derived from a Pourbaix diagram (r2SCAN+U, with tabulated energies of ions and oxides) gives monoclinic Ni12Fe7O24 [C2/m, #12] a worst-case Pourbaix instability ΔG_pbx normalised per nickel atom (pH = 14, E = 0.6 to 1.5 V) of 0.29 eV.